Computed values

Within HSE06@PBE, Sn2Ge2Se3Te in Pm (-0.8% uniaxial strain along [010]) is found to have a computed energy gap of 0.6 eV.

Within LDA, RbC8 in P6/mmm (+2% uniaxial strain along [0001], other dimensions held) is found to have a computed energy gap of 0.0 eV. Experiment gives unstrained RbC8 (phase not stated) a band gap of 0 eV (a metal, no gap).

PdPtGeSi in Pmn2_1 (on the lattice of PdNiGeSi) was studied in PBEsol, where its computed energy gap equals 0.0 eV.

Ba3TiO5 in I4/mcm (at 4 GPa) was studied in HSE06, where its computed energy gap equals 4.0 eV.

Within PBE0, Sn3N4 in P31c is found to have a computed energy gap of 2.2 eV. When Sn3N4 (γ, spinel, Fd-3m) is measured, the band gap is 1.6 eV (direct, approximate).

Within PBEsol, Au2HgSiTe4 in I-42m is found to have a computed energy gap of 0.0 eV.

Within HSE06@PBE, Cd2SeTe in R3m is found to have a computed energy gap of 0.8 eV.

AlN in F-43m was studied in HSE06@PBE, where its computed energy gap equals 4.6 eV. Experimentally, it has a band gap of 5.34 eV (zinc blende, indirect).

Within HSE06, Th2FeS5 in C2/c (spins alternating (001) planes) is found to have a computed energy gap of 2.4 eV.

Within HSE06@PBE, SrSb2O6 in P-31m (on the lattice of CaSb2O6) is found to have a computed energy gap of 4.9 eV. Experiment gives unstrained SrSb2O6 (P-31m) a band gap of 5.0 eV (powder, optical).

Within revPBE+D3(BJ), Sn2S2SeTe in P3m1 is found to have a computed energy gap of 0.0 eV.

Within PBE+U, BaCaZr2O6 in P4/mmm is found to have a computed energy gap of 3.1 eV.

Within PBE0@PBE, Pb2GaNbO6 in P4/mmm is found to have a computed energy gap of 3.4 eV.

HfZr3O8 in I-42m (-1.2% biaxial strain in the (001) plane) was studied in PBE0, where its computed energy gap equals 6.7 eV.

Al2SeS in P3m1 (+0.8% biaxial strain in the (0001) plane) was studied in HSE06, where its computed energy gap equals 2.0 eV.

Within PBEsol, Sr2CrSnO6 in Fm-3m is found to have a computed energy gap of 0.0 eV.

Within PBE, delta-Al3Pd2 in P-3m1 is found to have a computed energy gap of 0.0 eV.

wurtzite ZnO (-1.5% uniaxial strain along [0001]) was studied in GW (G0W0 from PBE), where its computed energy gap equals 2.1 eV. In experiments on unstrained ZnO (wurtzite, P63mc), the band gap is 3.37 eV.

Within revTPSS, Ba3HfTi2O9 in Cmmm is found to have a computed energy gap of 2.2 eV.

Within PBEsol, NbBGe2 in P3m1 is found to have a computed energy gap of 0.0 eV.

PtIr3SiGe3 in Pm was studied in PBE, where its computed energy gap equals 0.0 eV.

fcc Pd (+1% uniaxial strain along [111]) was studied in PBEsol, where its computed energy gap equals 0.0 eV. In experiments on unstrained Pd (Fm-3m), the band gap is 0 eV (a metal, no gap).

chalcopyrite ZnSiAs2 in I-42d (-2% biaxial strain in the (001) plane) was studied in PBE0@PBE, where its computed energy gap equals 2.4 eV. Experiment gives unstrained ZnSiAs2 (chalcopyrite, I-42d) a band gap of 1.7 eV (298 K).

MnCoPdNi in Pmm2 (-1% biaxial strain in the (010) plane) was studied in WC, where its computed energy gap equals 0.0 eV.